{"formula": "PbIn2ZrO6", "sg": "R32", "xc": "SevenNet-l3i5+D3(BJ) (machine-learned potential)", "E_f [eV atom⁻¹]": -1.8}
{"formula": "ordered W0.5Mo0.5SSe", "sg": "P-6m2, no. 187", "case": "ε_biax = +1% in the (0001) plane", "xc": "DFT (LDA)", "calculated bandgap energy [eV]": 0.4, "expt.": "W0.5Mo0.5SSe (alloy, P63/mmc): optical gap 1.74 eV (nanostructure, UV-Vis absorbance)"}